* alpha-cesium lead bromide, +3% equibiaxial strain in (111): WC strain energy 4.359 meV atom⁻¹, mean in-plane stress (negative in compression) 0.584 GPa
* CoFe2 (Fmmm): GGA-PBEsol lattice parameter a 2.791 Å, b-axis length 3.978 Å, cell parameter along the c axis 11.88 Å, calculated density 8.597 g/cm^3, average nearest-neighbor distance ⟨d_NN⟩ 2.414 Å
* MnPt (P4/mmm), applied [100]–[001] shear of +3%: GGA-PBEsol magnetic moment 0.00 μ_B/atom
* Bi2AlGa (Cm): revPBE+D3 (remark: doubtful: it includes the strain energy of another functional's geometry) formation energy from the elements 0.05 eV per atom
* Mo2NbTa (P2/m): GGA-PBEsol (remark: without LO-TO splitting) highest Γ-point phonon frequency 242 1/cm
* 1T-manganese ditelluride (P-3m1): LDA atomic volume 22.3 Å^3/atom [experiment: MnTe2 (Pa-3): volume 27.89 Å³/atom (diffraction)]
* Al4P3Sb (Amm2): r²SCAN formation energy from the elements -0.55 eV per atom
* Sn2Sc2Ca (P4mm): GW (G0W0 from PBEsol) (remark: doubtful: the step to a band edge, which was taken from another method's bands, may not hold here) calculated smallest valence-to-conduction band gap at the same k-point 0.668 eV